Simulation summary

Crystal & Symmetry & Functional & Calculated lowest direct band-gap energy E$_{dir}$ [eV] & experimental value \\
\hline
monoclinic ZnMgO$_{2}$ & C2/m & r2SCAN & 3.108 & ZnMgO2 (alloy, P63mc): band gap 4.5 eV (film) \\